First-principles data

Ti3VC2N2 (R-3m), +1.6% uniaxial strain along [0001] by DFT-PBE => lattice constant a 2.992 Å, lattice constant c 29.89 Å, density 5.300 g/cm³, mean distance to the nearest neighbour 2.118 Å, shortest distance from C to its first shell of neighbours 2.105 Å, longest distance from C to its first shell of neighbours 2.125 Å
Sr2HfGeO6 (Fm-3m) by DFT-PBE => lattice constant a 7.988 Å, density 6.807 g/cm³, mean distance to the nearest neighbour 2.117 Å
Ga2Al2N3As (Pm, monoclinic) by DFT-PBEsol => lattice constant a 5.478 Å, lattice constant b 3.340 Å, lattice constant c 5.844 Å, density 4.821 g/cm³, mean distance to the nearest neighbour 1.980 Å, β of the conventional cell 90.03 °
YCoTeO6 (P-31c, trigonal) by PBE+U => lattice constant a 5.053 Å, lattice constant c 9.888 Å
Cd2Zn3S3Se2 (R3m), +3% uniaxial strain along [0001] by DFT-r2SCAN => lattice constant a 3.985 Å, lattice constant c 51.09 Å, density 4.787 g/cm³, mean distance to the nearest neighbour 2.409 Å, shortest distance from Cd to its first shell of neighbours 2.527 Å, longest distance from Cd to its first shell of neighbours 2.678 Å
Ga3AlSb4 (Amm2, orthorhombic), uniaxial strain ε = +1% along [010] by DFT (LDA) => lattice constant a 4.300 Å, lattice constant b 8.683 Å, lattice constant c 12.08 Å, density 5.326 g/cm³, mean distance to the nearest neighbour 2.631 Å, shortest distance from Ga to its first shell of neighbours 2.628 Å
In3GaN4 (P3m1, trigonal) by DFT-PBE => lattice constant a 3.486 Å, lattice constant c 11.35 Å, density 6.537 g/cm³, mean distance to the nearest neighbour 2.095 Å
HFeO2 (Cmcm, orthorhombic) by DFT (LDA) => lattice constant a 2.750 Å, lattice constant b 11.41 Å, lattice constant c 3.729 Å, density 5.046 g/cm³, mean distance to the nearest neighbour 1.542 Å [experimental value: HFeO2 (phase not stated): density 4.26 g/cm³]
Cd3Ga2O6 (R3m), +1.5% uniaxial strain along [11-20] by DFT-PBEsol => lattice constant a 3.315 Å, lattice constant c 45.37 Å, density 6.523 g/cm³, mean distance to the nearest neighbour 2.054 Å, shortest distance from O to its first shell of neighbours 1.919 Å, longest distance from O to its first shell of neighbours 2.207 Å
Ge5SiN8 (Pm, monoclinic), uniaxial strain ε = +0.5% along [010] by DFT-PBEsol => lattice constant a 7.964 Å, lattice constant b 3.070 Å, lattice constant c 7.981 Å, density 4.940 g/cm³, mean distance to the nearest neighbour 1.809 Å, shortest distance from N to its first shell of neighbours 1.738 Å
MnCoPt6 (P4/mmm, tetragonal) by DFT-PBEsol => lattice constant a 3.849 Å, lattice constant c 7.728 Å, density 18.63 g/cm³, mean distance to the nearest neighbour 2.713 Å, shortest distance from Pt to its first shell of neighbours 2.710 Å, longest distance from Pt to its first shell of neighbours 2.744 Å
Pb3Ti2SiO9 (P4/mmm, tetragonal), at 5 GPa by DFT-PBEsol => lattice constant a 3.850 Å, lattice constant c 11.34 Å, density 8.793 g/cm³, mean distance to the nearest neighbour 2.033 Å, shortest distance from Si to its first shell of neighbours 1.722 Å, longest distance from Si to its first shell of neighbours 1.925 Å
Ag2Li3F5 (I4/mmm, tetragonal), at 1.5 GPa by DFT-PBEsol => lattice constant a 2.916 Å, lattice constant c 23.90 Å, density 5.420 g/cm³, mean distance to the nearest neighbour 2.029 Å, shortest distance from Ag to its first shell of neighbours 2.328 Å, longest distance from Ag to its first shell of neighbours 2.328 Å
RbLaAsCl (R3m, rhombohedral), ε_biax = +1% in the (0001) plane by DFT-PBEsol => lattice constant a 4.476 Å, lattice constant c 22.92 Å, density 4.194 g/cm³, mean distance to the nearest neighbour 3.094 Å, shortest distance from As to its first shell of neighbours 2.900 Å, longest distance from As to its first shell of neighbours 2.900 Å
In2SbCl, 2D slab by DFT-PBEsol => lattice constant a 4.859 Å, mean distance to the nearest neighbour 2.828 Å, height between the outermost atoms 3.592 Å
PdAgCu2 (P4/mmm, tetragonal), ε_biax = -1.5% in the (001) plane by DFT-PBEsol => lattice constant a 3.875 Å, lattice constant c 3.576 Å, density 10.56 g/cm³, mean distance to the nearest neighbour 2.636 Å, shortest distance from Cu to its first shell of neighbours 2.636 Å, longest distance from Cu to its first shell of neighbours 2.740 Å
K2TaNbO6 (P4/mmm, tetragonal), at 5 GPa by DFT-PBE => lattice constant a 3.992 Å, lattice constant c 7.985 Å, density 5.845 g/cm³, mean distance to the nearest neighbour 2.159 Å, shortest distance from K to its first shell of neighbours 2.816 Å, longest distance from K to its first shell of neighbours 2.831 Å
K3Cl2I (P-6m2) by DFT (LDA) => lattice constant a 4.324 Å, lattice constant c 11.80 Å, density 2.739 g/cm³, mean distance to the nearest neighbour 3.131 Å
stannite-type CZTSe, at 6 GPa by DFT-PBEsol => lattice constant a 5.523 Å, lattice constant c 11.05 Å, density 6.180 g/cm³, mean distance to the nearest neighbour 2.359 Å, shortest distance from Zn to its first shell of neighbours 2.394 Å, longest distance from Zn to its first shell of neighbours 2.394 Å [experimental value: Cu2ZnSnSe4 (I-42m) at ambient pressure: a = 5.688, c = 11.401 Å (powder XRD); Cu2ZnSnSe4 (stannite, I-42m) at ambient pressure: density 5.67 g/cm³ (298 K)]
Rb2LaV2O7 (P-1, triclinic) by PBE+U => lattice constant a 5.569 Å, lattice constant b 5.578 Å, lattice constant c 11.44 Å
Pd2NiCd (Pmm2), spins alternating (001) planes by DFT (LDA) => lattice constant a 2.765 Å, lattice constant b 4.368 Å, lattice constant c 4.658 Å, density 11.33 g/cm³, mean distance to the nearest neighbour 2.654 Å
Pt5Pd2NiSi8 (Pm, monoclinic), uniaxial strain ε = +2.4% along [010] by DFT-PBE => lattice constant a 5.935 Å, lattice constant b 3.656 Å, lattice constant c 11.10 Å, density 10.15 g/cm³, mean distance to the nearest neighbour 2.417 Å, shortest distance from Pt to its first shell of neighbours 2.372 Å
orthorhombic platinum silicide (Pnma, orthorhombic) by DFT-PBE => lattice constant a 5.657 Å, lattice constant b 3.636 Å, lattice constant c 5.978 Å, density 12.06 g/cm³, mean distance to the nearest neighbour 2.437 Å, shortest distance from Si to its first shell of neighbours 2.437 Å [experimental value: a = 5.93 Å (oP8, on the paper's own axes), density 12.394 g/cm³ (MnP type, X-ray density)]
Ge2BiSbTe5 (R3m, rhombohedral), ε_biax = -1.6% in the (0001) plane by rev-vdW-DF2 => lattice constant a 4.191 Å, lattice constant c 54.38 Å, density 6.708 g/cm³, mean distance to the nearest neighbour 2.956 Å, shortest distance from Bi to its first shell of neighbours 3.072 Å, longest distance from Bi to its first shell of neighbours 3.202 Å